{"compound": "WCr3", "space_group": "Fm-3m", "system": "neutral O interstitial, 32-atom cell, W-rich", "method": "BEEF-vdW", "remark": "doubtful: it includes the strain energy of another functional's geometry", "E_form [eV]": -0.06}
{"compound": "Al₄SbP₃", "space_group": "P4̄3m", "method": "SOGGA11", "GH [GPa]": 34.43, "E_VRH [GPa]": 90.04, "ΔH_mix relative to AlP (F4̄3m) and AlSb (F4̄3m) [meV/atom]": 60.01, "Hill-averaged Poisson ratio": 0.308, "calculated Vickers hardness (empirical relation) [GPa]": 5.199, "polycrystalline longitudinal elastic wave velocity vl [km s⁻¹]": 6.438}
{"compound": "Cd₂HgS₃", "space_group": "P1", "method": "SCAN+rVV10", "calculated maximum gap around the Fermi energy [eV]": 0.761, "calculated occupied-unoccupied gap [eV]": 0.761}
{"compound": "chalcopyrite CuInS2", "space_group": "I-42d", "system": "Hf substituting for In, 1 in 8", "method": "AM05", "calculated maximum gap around the Fermi energy [eV]": 0.297, "calculated occupied-unoccupied gap [eV]": 0.000, "experimental value": "undoped CuInS2 (chalcopyrite, I-42d): band gap 1.53 eV (single crystal, 300 K, spectroscopic ellipsometry)"}
{"compound": "MgVO₃", "space_group": "Cmcm", "method": "DFT (LDA)", "maximum local spin moment [μ_B]": 1.099}
{"compound": "Au₄AgZn₂Al", "space_group": "R3̄m", "system": "neutral Al_Ag, 32-atom supercell, elemental reference states", "method": "BEEF-vdW", "remark": "doubtful: it includes the strain energy of another functional's geometry", "E_form [eV]": -0.48}
{"compound": "dinickel germanide (Ni₂Ge)", "space_group": "P6₃/mmc", "system": "Sn_Ge, 1 of 12 replaced", "method": "HSEsol", "average DOS within approximately ±0.4 eV of the Fermi level [states/eV per atom]": 0.385}
{"compound": "VNbO4", "space_group": "C2/m", "system": "(001) surface, 6.2 Å film", "method": "AM05", "remark": "doubtful", "work function φ [eV]": 3.75}
{"compound": "YPd₈Cu₄", "space_group": "C2/m", "system": "neutral V_Cu, 26-atom supercell", "method": "DFT-HSE06", "average DOS within approximately ±0.4 eV of the Fermi level [states/eV per atom]": 0.409}
{"compound": "Pd₂Te₃", "space_group": "R3̄m", "system": "neutral Te_Pd, 35-site supercell, μ_Te at the Te-rich limit", "method": "PET-OMat-S (machine-learned potential)", "E_form [eV]": 0.08}
{"compound": "AlB2-type zirconium diboride", "space_group": "P6/mmm", "system": "Al_Zr, 1 of 8 replaced", "method": "DFT-PBEsol", "unit-cell edge length a [Å]": 3.128, "c-axis length [Å]": 3.507, "mean dopant-site bond length (CN = 12) [Å]": 2.496, "relative change in volume per atom [%]": -1.710}
{"compound": "AgCu₂AsS₄", "space_group": "Pmn2₁", "method": "PET-OMat-S (machine-learned potential)", "bulk elastic modulus [GPa]": 65}